DFT results

CuHoS2 in Pnma, No. 62
functional: HSE06
remark: 4f levels left out
calculated band gap: 2.60 eV

hollandite O8RbV4
functional: r²SCAN
calculated band gap: 0.00 eV

LuNiPb in Pnma, No. 62
functional: r²SCAN
calculated band gap: 0.00 eV

Lu5Nb3O20Ta2 in C2/c, No. 15
functional: r2SCANh
calculated band gap: 5.04 eV

BiCaClO2 in P2_1/m, No. 11
functional: HSE06
calculated band gap: 4.57 eV

KNaSSe in P6_3mc, No. 186
functional: r2SCAN+rVV10
calculated band gap: 1.12 eV

L12 zirconium trialuminide
functional: r²SCAN
calculated band gap: 0.00 eV
observed: ZrAl3 (tetragonal, I4/mmm): band gap = 0 eV (a metal, no gap)

Ag2I6Te in Fdd2, No. 43
functional: HSE06
calculated band gap: 2.10 eV

Be2F5K in P321, No. 150
functional: r2SCAN+rVV10
calculated band gap: 8.13 eV

CaPtF6 (calcium hexafluoroplatinate) in R-3, No. 148
functional: HSE06
calculated band gap: 4.96 eV

ScBr3 (scandium bromide) in P6_3/mmc, No. 194
functional: HSE06
calculated band gap: 3.32 eV
observed: ScBr3 (R-3): optical gap = 3.5 eV (p to d band edge, approximate, optical absorption)

La(AsF6)F2 in C2/c
functional: HSE06
calculated band gap: 7.51 eV

Cl6CsMgY in P312, No. 149
functional: r²SCAN
calculated band gap: 5.80 eV

BiF5 in P4/nbm
functional: HSE06
calculated band gap: 0.00 eV

F3KO2Tl2 in R-3m, No. 166
functional: HSE06
calculated band gap: 1.71 eV

Li3MnN2 in Pn-3m
functional: r²SCAN
calculated band gap: 0.00 eV

Cd3Cl8K2 in R-3m, No. 166
functional: HSE06
calculated band gap: 5.10 eV

BaAl2SiTe6 in P1
functional: HSE06
calculated band gap: 2.32 eV

InAsO4 (indium arsenate) in Cmcm, No. 63
functional: r2SCANh
calculated band gap: 3.32 eV

CaC2 (calcium carbide) in P3_121, No. 152
functional: HSE06
calculated band gap: 3.81 eV

cesium titanium iodide double perovskite
functional: r²SCAN
calculated band gap: 1.08 eV
observed: band gap = 1.02 eV

BaCaTi2O6 in R3m
functional: HSE06
calculated band gap: 3.86 eV

CsGaTe2 in C2, No. 5
functional: PBE
calculated band gap: 1.23 eV

Pb3O4 (red lead) in Pbam, No. 55
functional: HSE06
calculated band gap: 1.98 eV
observed: Pb3O4 (P42/mbc): band gap = 2.1 eV (powder, optical)